Computed values

1. Ga3AlP2Sb2 [P3m1, #156], (11-20) facet, d_slab = 4.1 Å: DFT-PBEsol calculated band gap E_g 1.5 eV
2. LiLa2AuO2Te2 [P-4m2], N substituting for O (site 2 of 2), 1 in 8: N12 substitutional energy 4.5 eV
3. Bi4STe4Se [Cm]: rev-vdW-DF2 alloy formation enthalpy from the Cm parent compounds Bi4STe5 and Bi4SSe5 -7.517 meV/atom
4. imiterite (Ag2HgS2) [P2_1/c, #14]: DFT-HSE06 volume per atom 21 Å3/atom [lab value: volume = 20.34 Å³/atom (diffraction)]
5. Sn4GeS4Se6 [P3m1, #156]: HSE12s calculated largest gap near E_F 0.615 eV, calculated HOMO-LUMO energy gap ΔE_HL 0.615 eV
6. nevskite (BiSe) [P-3m1, #164], Ta_Bi (site 1 of 3), 1 in every 18 substituted: r²SCAN+rVV10 (remark: doubtful: the moment doesn't fit the electron count, so bands are partly filled on this k-mesh) total spin magnetic moment of the cell 1.803 Bohr magnetons, largest on-site spin moment 0.907 Bohr magnetons
7. PtNi4 [I4/m, #87], (110) facet, d_slab = 8.0 Å: HISS calculated band gap E_g 0.0 eV
8. TiW3 [Fm-3m, #225], (110) facet, d_slab = 4.4 Å: mBEEF (remark: doubtful: it includes the strain energy of another functional's geometry) surface energy 2.9 J m-2
9. TaW3 [P4/mmm, #123]: DFT-r2SCAN unit-cell parameter a 4.518 Å, lattice parameter c 3.195 Å
10. Nb3SeS [Cmcm, #63]: r²SCAN+D3(BJ) crystallographic density D_x 7.011 g/cm3, average nearest-neighbour interatomic distance 2.586 Å, unit-cell parameter a 4.739 Å, unit-cell edge length b 16.40 Å, lattice parameter c 4.750 Å, mean interatomic distance between selenium and its 5 nearest neighbouring atoms 2.698 Å
11. Y2TeS [P6_3/mmc, #194]: r²SCAN+SOC DOS within ~0.2 eV of E_F 0.268 states/eV per atom
12. KRh2P2 [I4/mmm, #139], (101) facet, d_slab = 3.7 Å: DFT-r2SCAN surface energy 1.1 J m-2
13. WTiSiGe3 [C2], (100) surface, 10.5 Å film: DFT-PBEsol electron work function 4.5 eV
14. Pt2Ni2Cu2Al9 [P-3m1, #164], Zn_Al (next to 6 Ni), 1 in every 27 substituted: r²SCAN+SOC DOS within ~0.4 eV of E_F 0.207 states/eV per atom
15. AuCuIn [I4/mmm, #139], (001) facet, d_slab = 13.6 Å: DFT-PBEsol DOS within ~0.2 eV of E_F 0.317 states/eV per atom
16. Nb2Fe3Co [R-3m], Ni substituting for Co, 1 in 4: DFT-PBEsol substitutional energy 0.0 eV
17. Ti5Au2Al [I4/mmm, #139], (100) facet, d_slab = 10.0 Å: HSEsol electron work function 4.1 eV
18. ilmenite-type CdSnO3, Ca_Sn, 1 in every 8 substituted: optB86b-vdW total spin magnetic moment of the cell 1.998 Bohr magnetons, largest on-site spin moment 0.151 Bohr magnetons
19. Cd3Hg4ZnS8 [Pm], neutral S vacancy (site 3 of 8), 32-atom cell, from the pure elements: r²SCAN+SOC (remark: doubtful: it includes the strain energy of another functional's geometry) formation energy 1.8 eV
20. CsSnFBr2 [P2_1/m, #11], (010) facet, d_slab = 6.6 Å: vdW-DF3-opt1 (remark: doubtful: the cells may differ in a second way, such as a distortion that only some of them made, so their differences needn't come from the stated change) ionization potential 5.9 eV
21. Zr5Pb3O [P6_3/mcm, #193]: DFT-HSE06 DOS within ~0.4 eV of E_F 0.426 states/eV per atom
22. Sr3Al2Hf3O12 [R3], neutral O vacancy (site 1 of 4), 40-atom cell, from the pure elements: DFT-r2SCAN formation energy 6.8 eV
23. CdIn4Sb4S [R3m, #160], (11-20) facet, d_slab = 4.5 Å: DFT-HSE06 calculated direct gap E_g,dir 1.996 eV
24. TiTaC [P3m1, #156]: DFT-r2SCAN DOS within ~0.4 eV of E_F 0.702 states/eV per atom